At the DFT (PBE) level, tetragonal Zr3Nb3C2N4 (space group #99) (+3% biaxial strain in the (001) plane) shows a density of states within about 0.4 eV of the Fermi level of 0.389 states/eV per atom and a mean in-plane stress, positive in tension of 16.29 GPa.
At the DFT (PBEsol) level, PdSe2 (space group Pa-3) shows a density of states within about 0.4 eV of the Fermi level of 0.552 states/eV per atom.
According to r2SCAN+D3(BJ), monoclinic In3Ga2AlN6 (space group #8) has an electron effective mass of 0.13 m_e.
At the Tersoff (force field) level, orthorhombic CSi7 (space group #38) (+1% uniaxial strain along [010]) shows a volume of 17 Å³/atom.
At the GFN1-xTB (tight binding) level, orthorhombic Ge5Si (space group #44) shows a lowest optical phonon at the zone centre (negative if imaginary) of 64.66 cm⁻¹.
According to DFT (PBE), a sheet of Mo3WS8 has an electron affinity of 4.2 eV.
At the DFT (PBEsol) level, rhombohedral ordered Ga0.4Al0.6As0.6Sb0.4 (space group #160) (+1% biaxial strain in the (11-20) plane) shows a strain normal to the (11-20) plane of -0.675 %.
At the DFT (PBE) level, monoclinic CdSnO2 (space group #11) shows an electron effective mass of 0.21 m_e.
Experimentally, BaSe (Fm-3m) has a volume of 35.94 Å³/atom (diffraction). According to vdW-DF2, NaCl-type barium selenide has a volume of 39 Å³/atom.
According to DFT (PBE), Bi2TaPO8 (space group Cm) has a density of 8.323 g/cm³, a mean distance to the nearest neighbour of 1.885 Å, a lattice constant a of 14.37 Å, a lattice constant b of 3.895 Å, a lattice constant c of 5.429 Å and a β of the conventional cell of 95.44 °.
Experiment gives unstrained YNbO4 (C2/c) an optical gap of 4.4 eV (luminescence excitation spectrum). According to optB86b-vdW, monoclinic YNbO4 (yttrium niobate) (space group #4) (+2.25% uniaxial strain along [001]) has a computed band gap of 2.8 eV.
In the lab, CsAu (Pm-3m) shows an optical gap of 2.6 eV (optical absorption). At the HSE06+D3(BJ) level, cubic CsAu (cesium auride) (space group #221) shows a computed band gap of 1.0 eV.